Calculated properties

IrMn (P4/mmm, #123) / PW91 (remark: doubtful: the run may have ended in a false, metastable or unconverged electronic or spin state) / volume: 13 Å³ per atom [experiment: volume 13.53 Å³/atom (diffraction)]
Pb2NbZrO6 (P4/mmm, #123), (001) biaxial strain, ε = +1% / CHGNet 0.3.0 (machine-learned potential) / volume: 15 Å³ per atom
AgIn (P3m1, #156) / SCAN / volume: 21 Å³ per atom
NaCl-type LiH / DFT (PBE) / volume: 8 Å³ per atom [experiment: volume 8.16 Å³/atom (diffraction)]
tetragonal La2CoO4 (I4/mmm, #139), (110) biaxial strain, ε = -1% / DFT (PBE) / volume: 13 Å³ per atom [experiment: unstrained La2CoO4 (Cmce): volume 13.50 Å³/atom (diffraction)]
YBi2O4Cl (P4/mmm) / revTPSS / volume: 17 Å³ per atom [experiment: volume 16.46 Å³/atom (diffraction)]
YLuH6O6 (P-6, #174) / MACE-MPA-0 (machine-learned potential) / volume: 9 Å³ per atom
ordered WSe1.25Te0.75 (Cm, #8) / PET-OMAD-S+D3(BJ) (machine-learned potential) / volume: 20 Å³ per atom